Calculated properties

- La4MnFe3Si4 [P-4m2]: MACE-MPA-0 (machine-learned potential) shear modulus (Hill average) 27.64 GPa, Young's modulus (Hill average) 69.87 GPa, elastic constant C11 129.7 GPa, elastic constant C12 31.57 GPa, elastic constant C13 31.39 GPa, elastic constant C33 47.56 GPa
- YPbPSe [P4/mmm, no. 123], on the lattice of YPbPS: PBE shear modulus (Hill average) 42.22 GPa, Young's modulus (Hill average) 108.3 GPa, elastic constant C11 147.3 GPa, elastic constant C12 86.09 GPa, elastic constant C13 22.31 GPa, elastic constant C33 190.4 GPa
- α-NaCoO₂: r²SCAN shear modulus (Hill average) 104.6 GPa, Young's modulus (Hill average) 257.4 GPa, elastic constant C11 364.4 GPa, elastic constant C12 91.00 GPa, elastic constant C13 76.55 GPa
- Sn₃SSe₂ [P-3m1, no. 164]: PBEsol (remark: doubtful) shear modulus (Hill average) 32.56 GPa, Young's modulus (Hill average) 82.26 GPa, elastic constant C11 99.93 GPa, elastic constant C12 29.58 GPa, elastic constant C13 45.07 GPa, elastic constant C33 81.53 GPa
- Ba₂HfCrO₆ [P4/mmm, no. 123]: SevenNet-l3i5 (machine-learned potential) shear modulus (Hill average) 80.04 GPa, Young's modulus (Hill average) 204.6 GPa, elastic constant C11 254.9 GPa, elastic constant C12 112.3 GPa, elastic constant C13 101.7 GPa, elastic constant C33 241.5 GPa
- AlRe₃ [Fm-3m, no. 225]: PET-MAD-S 1.6 (machine-learned potential) shear modulus (Hill average) 60.35 GPa, Young's modulus (Hill average) 169.1 GPa, elastic constant C11 316.5 GPa, elastic constant C12 269.1 GPa, elastic constant C44 110.6 GPa, Poisson's ratio (Hill average) 0.401
- CsYAg₈ [C2/m, no. 12]: PET-OMat-S (machine-learned potential) shear modulus (Hill average) 9.84 GPa, Young's modulus (Hill average) 23.59 GPa
- GeNb2O6 [R3]: MACE-MPA-0 (machine-learned potential) shear modulus (Hill average) 32.71 GPa, Young's modulus (Hill average) 81.58 GPa, elastic constant C11 131.4 GPa, elastic constant C12 69.38 GPa, elastic constant C13 8.33 GPa, elastic constant C33 83.78 GPa
- rutile MnF2 [P42/mnm]: SevenNet-l3i5 (machine-learned potential) shear modulus (Hill average) 24.98 GPa, Young's modulus (Hill average) 67.72 GPa, Poisson's ratio (Hill average) 0.355, longitudinal speed of sound in a polycrystal 5.461 km/s, transverse speed of sound in a polycrystal 2.588 km/s, elastic Debye temperature 361.5 K [experiment: shear modulus = 30.8 GPa (rutile, 298 K, Hill average from single-crystal elastic constants, ultrasonic pulse), Poisson's ratio = 0.343 (rutile, 298 K, Hill average from single-crystal elastic constants, resonance), longitudinal speed of sound = 5.779 km/s (rutile, 300 K, Hill average of single-crystal constants, pulse ultrasonic), transverse speed of sound = 2.764 km/s (rutile, 293 K, Hill average of single-crystal constants, pulse ultrasonic), Debye temperature = 367 K (rutile type, derived from elastic constants)]
- SrPbTi2O6 [Pmm2]: SevenNet-0 (machine-learned potential) (remark: doubtful: it relaxed to a cell whose proportions differ from the given one's by over 8%) shear modulus (Hill average) 37.81 GPa, Young's modulus (Hill average) 92.31 GPa
- Ba2HgZnO4 [P2]: MACE-MPA-0 (machine-learned potential) shear modulus (Hill average) 18.01 GPa, Young's modulus (Hill average) 49.39 GPa, Poisson's ratio (Hill average) 0.371, longitudinal speed of sound in a polycrystal 3.676 km/s, transverse speed of sound in a polycrystal 1.664 km/s, elastic Debye temperature 208.3 K
- ThOSe [P4/nmm]: PBEsol shear modulus (Hill average) 66.82 GPa, Young's modulus (Hill average) 171.3 GPa, elastic constant C11 228.8 GPa, elastic constant C12 89.71 GPa, elastic constant C13 96.39 GPa
- NaZnAs [P4/nmm, no. 129]: PET-OMat-S (machine-learned potential) shear modulus (Hill average) 20.11 GPa, Young's modulus (Hill average) 50.46 GPa, elastic constant C11 70.84 GPa, elastic constant C12 14.96 GPa, elastic constant C13 19.20 GPa, elastic constant C33 60.36 GPa
- Si7Ge [P-43m], on the lattice of SnSi7: GFN1-xTB (tight binding) shear modulus (Hill average) 43.61 GPa, Young's modulus (Hill average) 106.8 GPa, elastic constant C11 108.5 GPa, elastic constant C12 42.59 GPa, elastic constant C44 52.62 GPa
- Fe₅CoNi₄ [C2/m, no. 12]: EAM (force field) shear modulus (Hill average) 49.75 GPa, Young's modulus (Hill average) 133.4 GPa, Poisson's ratio (Hill average) 0.340, longitudinal speed of sound in a polycrystal 4.951 km/s, transverse speed of sound in a polycrystal 2.436 km/s, elastic Debye temperature 362.4 K
- beta-AgMgSb [P4/nmm]: PET-OMat-S (machine-learned potential) shear modulus (Hill average) 15.81 GPa, Young's modulus (Hill average) 43.42 GPa, elastic constant C11 73.79 GPa, elastic constant C12 47.80 GPa, elastic constant C13 44.36 GPa, elastic constant C33 94.04 GPa [experiment: AgMgSb (I-4c2): Young's modulus = 55 GPa (polycrystal, nanostructure, indentation)]
- HfSi₄C₅ [I-4, no. 82]: MACE-MPA-0 (machine-learned potential) shear modulus (Hill average) 82.24 GPa, Young's modulus (Hill average) 215.5 GPa, elastic constant C11 282.1 GPa, elastic constant C12 127.3 GPa, elastic constant C13 157.7 GPa, elastic constant C33 254.6 GPa
- SnGe [F-43m]: LDA shear modulus (Hill average) 32.83 GPa, Young's modulus (Hill average) 82.17 GPa, elastic constant C11 86.47 GPa, elastic constant C12 39.47 GPa, elastic constant C44 41.07 GPa
- fcc Li: MEAM (force field) shear modulus (Hill average) 5.62 GPa, Young's modulus (Hill average) 14.74 GPa, Poisson's ratio (Hill average) 0.311 [experiment: Li (Im-3m): Young's modulus = 11.47 GPa, Poisson's ratio = 0.381 (acoustic pulse-echo); Li (β (bcc, A2), Im-3m): shear modulus = 4.2 GPa]
- Ta₂S₅ [Pbam, no. 55]: MACE-MPA-0 (machine-learned potential) shear modulus (Hill average) 14.26 GPa, Young's modulus (Hill average) 35.63 GPa, energy relative to the Pmm2 structure -45.30 meV/atom
- TiCuInAl [P4mm, no. 99]: PET-OMat-S (machine-learned potential) shear modulus (Hill average) 51.25 GPa, Young's modulus (Hill average) 131.5 GPa, elastic constant C11 163.0 GPa, elastic constant C12 65.55 GPa, elastic constant C13 76.19 GPa, elastic constant C33 147.4 GPa
- In4TeSeS2 [P3m1]: MACE-MPA-0+D3(BJ) (machine-learned potential) shear modulus (Hill average) 13.94 GPa, Young's modulus (Hill average) 35.02 GPa, elastic constant C11 61.36 GPa, elastic constant C12 23.33 GPa, elastic constant C13 8.06 GPa, elastic constant C33 31.41 GPa
- NiMo [P2/m, no. 10]: SevenNet-l3i5 (machine-learned potential) shear modulus (Hill average) 45.30 GPa, Young's modulus (Hill average) 127.8 GPa, Poisson's ratio (Hill average) 0.410, longitudinal speed of sound in a polycrystal 5.561 km/s, transverse speed of sound in a polycrystal 2.167 km/s, elastic Debye temperature 308.6 K
- PtCuAl3 [P3m1]: EAM (force field) (remark: doubtful: it relaxed to a cell whose proportions differ from the given one's by over 8%) shear modulus (Hill average) 12.61 GPa, Young's modulus (Hill average) 36.09 GPa, elastic constant C11 108.5 GPa, elastic constant C12 99.77 GPa, elastic constant C13 59.98 GPa, elastic constant C33 130.8 GPa
- c-BP: PBE shear modulus (Hill average) 162.5 GPa, Young's modulus (Hill average) 365.0 GPa, elastic constant C11 339.1 GPa, elastic constant C12 72.37 GPa, elastic constant C44 185.5 GPa [experiment: shear modulus = 136 GPa, Young's modulus = 324 GPa, C11 = 315 GPa (zincblende), C12 = 100 GPa (zincblende, 298 K, Brillouin scattering), C44 = 160 GPa (zincblende, 298 K, Brillouin scattering)]
- Te₂MoO₉ [P4/mmm, no. 123]: PET-OMat-S (machine-learned potential) shear modulus (Hill average) 128.6 GPa, Young's modulus (Hill average) 303.3 GPa, elastic constant C11 488.6 GPa, elastic constant C12 -3.24 GPa, elastic constant C13 -7.82 GPa, elastic constant C33 480.8 GPa
- HfSi₅N₈ [I-4, no. 82]: PET-MAD-S 1.6 (machine-learned potential) shear modulus (Hill average) 94.02 GPa, Young's modulus (Hill average) 249.4 GPa, elastic constant C11 311.8 GPa, elastic constant C12 244.1 GPa, elastic constant C13 189.8 GPa, elastic constant C33 296.0 GPa
- Mg₂STe [R3m, no. 160]: r²SCAN shear modulus (Hill average) 17.01 GPa, Young's modulus (Hill average) 45.47 GPa, elastic constant C11 74.34 GPa, elastic constant C12 33.19 GPa, elastic constant C13 29.73 GPa
- Ti2PdPtSi4 [Pm]: MACE-MPA-0 (machine-learned potential) (remark: doubtful: it relaxed to a cell whose proportions differ from the given one's by over 8%) shear modulus (Hill average) 38.27 GPa, Young's modulus (Hill average) 102.8 GPa, Poisson's ratio (Hill average) 0.343, longitudinal speed of sound in a polycrystal 4.879 km/s, transverse speed of sound in a polycrystal 2.384 km/s, elastic Debye temperature 318.4 K
- PtPd₃SiGe₃ [Pm, no. 6]: MACE-MPA-0 (machine-learned potential) shear modulus (Hill average) 44.23 GPa, Young's modulus (Hill average) 118.6 GPa
- Li₂PtIn [F-43m, no. 216]: PET-OMAD-S (machine-learned potential) shear modulus (Hill average) 20.99 GPa, Young's modulus (Hill average) 57.78 GPa, elastic constant C11 87.09 GPa, elastic constant C12 73.48 GPa, elastic constant C44 42.55 GPa, Poisson's ratio (Hill average) 0.377
- In5SbAs4 [I-4m2]: PET-OMat-S (machine-learned potential) shear modulus (Hill average) 23.50 GPa, Young's modulus (Hill average) 60.17 GPa, elastic constant C11 80.84 GPa, elastic constant C12 20.48 GPa, elastic constant C13 35.59 GPa, elastic constant C33 65.60 GPa